Crystal & Symmetry & System & lab value & Method & Calculated bandgap energy [eV] \\
\hline
sulphuryl chloride (SO$_{2}$Cl$_{2}$) & Fdd2 & at 2 GPa & - & HSE06+D3 & 5.88 \\
InZnPTe & R3m & - & - & CAM-B3LYP & 3.79 \\
lead sulphide (PbS) & P6$_{3}$mc & - & PbS (phase not stated): band gap 0.41 eV (direct, bulk) & LC-ωPBE & 4.77 \\
PdSiS$_{2}$Te & C2/m & on the lattice of PdGeS2Te & - & OFR2 & 1.14 \\
WSc$_{6}$O$_{12}$ & R-3 & - & - & HSE06 hybrid DFT & 4.73 \\
ZnIn2CdF6 & P4/mmm & at 3 GPa & - & B1WC & 3.78 \\
IrPtGeSi & Pm & -1.5% biaxial strain in the (010) plane & - & r2SCAN+rVV10 & 0.00 \\
CuPt$_{4}$Fe$_{3}$ & P4/mmm & - & - & HSE03 & 0.00 \\
Mg3Y4Ga & P4/mmm & - & - & HSE06 hybrid DFT & 0.00 \\
CuNi$_{2}$Rh$_{4}$Co & P4mm & - & - & DFT (PBEsol) & 0.00 \\
magnesium indium telluride (MgIn$_{2}$Te$_{4}$) & I422 & at 4 GPa & - & TM & 0.00 \\
CdSe & P63/mmc & - & CdSe (P63mc): band gap 1.7 eV (300 K) & OFR2 & 0.27 \\
C10H14O4Pt & P-1 & - & - & CAM-B3LYP & 6.62 \\
Ga$_{3}$InLa$_{4}$O$_{12}$ & P-1 & - & - & DFT (PBEsol) & 3.41 \\
In$_{2}$Pd$_{4}$Zr$_{3}$ & P-3m1 & at 3 GPa & - & HISS & 0.00 \\
Ag$_{5}$Nb & P4/mmm & on the lattice of ZrAg5 & - & HSE06 hybrid DFT & 0.00 \\
Sn$_{2}$Si$_{4}$GeC & Pm & at 4.5 GPa & - & DFT (PBEsol) & 0.00 \\
Xe & P63/mmc & -2.4% biaxial strain in the (0001) plane & unstrained Xe (Fm-3m): band gap 9.33 eV (limit of the j=3/2 exciton series) & HSE06+D3 & 7.36 \\
C$_{16}$H$_{10}$HgN$_{4}$S$_{4}$ & C2 & - & - & HSE06+D3 & 3.58 \\
CdBaAsF & P4/nmm & +0.75% uniaxial strain along [001] & - & DD-RSH-CAM & 1.94 \\
Pt$_{3}$TaSe$_{8}$ & C2/m & at 8 GPa & - & rVV10 & 0.00 \\
Nb$_{2}$Ta$_{2}$AsP$_{7}$ & P1 & - & - & r2SCAN meta-GGA & 0.00 \\
Zn$_{2}$Cd$_{2}$SeTe$_{3}$ & P-4m2 & - & - & PBEsol+D3(BJ) & 0.84 \\
HfZnCu$_{2}$S$_{4}$ & Pmn2$_{1}$ & - & - & LAK & 1.84 \\
ZrAl$_{4}$GeS$_{10}$ & Amm2 & -0.5% biaxial strain in the (100) plane & - & MN12-SX & 1.23 \\
C10H10Br2N2 & P-1 & at 1 GPa & - & HSE06+D3(BJ) & 2.23 \\
Sn2ZrO4 & P42/mbc & on the lattice of Sn2TiO4 & - & HSE06 hybrid DFT & 2.14 \\
zinc(II) oxide (ZnO) & P3m1 & +3.6% biaxial strain in the (0001) plane, other dimensions held & unstrained ZnO (phase not stated): band gap 3.2 eV (probably optical gap) & HSE06 hybrid DFT & 2.30 \\
AuYBa$_{2}$O$_{6}$ & Fm-3m & - & - & HISS & 4.25 \\
C$_{10}$H$_{10}$Cl$_{2}$HgN$_{6}$O$_{2}$ & P-1 & - & - & TASK & 3.03 \\
Cu$_{2}$La$_{2}$Ba$_{2}$Se$_{3}$S$_{3}$ & Pm & - & - & SCAN & 1.06 \\
Hg$_{4}$PbZnS$_{2}$Se$_{4}$ & Cm & - & - & r2SCAN0 & 1.79 \\